Computed values

Within DFT-r2SCAN, ordered Cs0.5Rb0.5Cu3Se2 (space group Cm) is found to have a m_e* of 0.20 m_0. Within DFT-r2SCAN, Ga2SSe2 (space group C2/m) (cell parameters taken from Sc2SSe2) is found to have a m_e* of 0.45 m_0. Within DFT-HSE06, Li2ThBi2 (space group P-3m1) (at p = 3 GPa) is found to have a m_e* of 0.29 m_0. Within mBJ, scheelite-type zirconium germanate is found to have a m_e* of 1.77 m_0. Within DFT-PBEsol, orthorhombic beryllium silicon nitride ((001) plane strained biaxially by +0.75%) is found to have a m_e* of 0.48 m_0. Within DFT-HSE06, Na4MgSi2Se6 (space group C2) (-1% axial strain in the [100] direction) (remark: doubtful) is found to have a m_e* of 0.44 m_0. Within DFT-r2SCAN, ordered In0.4Al0.2Ga0.4P0.8As0.2 (space group Cm) is found to have a m_e* of 0.12 m_0. Within rVV10, C5H4N2O2 (space group P21/m) (-1% uniaxial strain along [010]) (remark: doubtful) is found to have a m_e* of 2.96 m_0. Within vdW-DF3-opt1, C4H3F2N (space group Pbca) (at 1 GPa) is found to have a m_e* of 0.65 m_0. Ba2Bi2O5 (space group P21/c) (-0.75% axial strain in the [010] direction) was studied in DFT-PBEsol, where its m_e* equals 0.61 m_0. Within DFT-r2SCAN, MgSn2Se2Te (space group Fmm2) is found to have a m_e* of 0.20 m_0. AlVCl4I2 (space group C2/m) was studied in r2SCAN+rVV10 (remark: doubtful), where its m_e* equals 4.65 m_0. LiNbRhGa (space group F-43m) was studied in rSCAN, where its m_e* equals 0.28 m_0. CAl4Cl6O (space group R3m) was studied in DFT-r2SCAN, where its m_e* equals 1.66 m_0. Cu2CdSiSeS3 (space group P1) was studied in DFT-PBEsol, where its m_e* equals 0.15 m_0. Sc2Se2Te (space group Immm) ((001) plane strained biaxially by +0.5%) was studied in DFT-r2SCAN, where its m_e* equals 0.60 m_0. Within PBEsol+D3(BJ), Li2CdSiS3Te (space group Cm) is found to have a m_e* of 0.24 m_0. anti-Ruddlesden-Popper Sr4Sb2O (space group I4/mmm) was studied in PBEsol+SOC, where its m_e* equals 0.19 m_0. Within DFT-PBEsol, YIrH6 (space group R-3m) is found to have a m_e* of 0.53 m_0. Within DFT (LDA), bismuthinite (Bi2S3) (space group Pnma) (+3% biaxial strain in the (100) plane) is found to have a m_e* of 0.41 m_0. In experiments on Bi2S3 (Pnma), the electron mass is 0.76 m_e (polycrystal, 3.4e+19 carriers per cm³, 295 K). zinc metastannate (space group R-3c) was studied in DFT-HSE06, where its m_e* equals 0.23 m_0. C4HN5 (space group P21/c) was studied in rVV10, where its m_e* equals 2.41 m_0. silica (space group P212121) ((001) plane strained biaxially by -0.5%) was studied in DFT-r2SCAN, where its m_e* equals 0.53 m_0. In experiments on SiO2 (amorphous), the electron mass is 0.5 m_e (film, tunnelling effective mass, thermally grown thin oxide, Fowler-Nordheim tunnelling). In2Ga3P4As (space group Cm) (at 6 GPa) was studied in vdW-DF-cx (remark: doubtful), where its m_e* equals 0.20 m_0. Within DFT (LDA), Cd4SSe2Te (space group I-42m) is found to have a m_e* of 0.05 m_0. C6Al2Cl10N2S4 (space group P-1) (at p = 1 GPa) was studied in DFT (LDA), where its m_e* equals 1.36 m_0. tungsten disulfide (space group P-6m2) (at p = 4.5 GPa) was studied in r2SCAN+D3(BJ), where its m_e* equals 0.54 m_0. Cs3Cl2Br (space group P-6m2) was studied in rSCAN, where its m_e* equals 0.41 m_0. ordered Sc0.5Ga0.5N (space group P3m1) (at p = 1.5 GPa) was studied in DFT-PBEsol, where its m_e* equals 0.22 m_0. KAgGe2H6 (space group Pm) was studied in DFT-r2SCAN, where its m_e* equals 0.74 m_0. Within LAK, BaYLiSe3 (space group P21/m) is found to have a m_e* of 0.47 m_0. Within DFT-r2SCAN, ScWN3 (space group R3c) is found to have a m_e* of 0.59 m_0.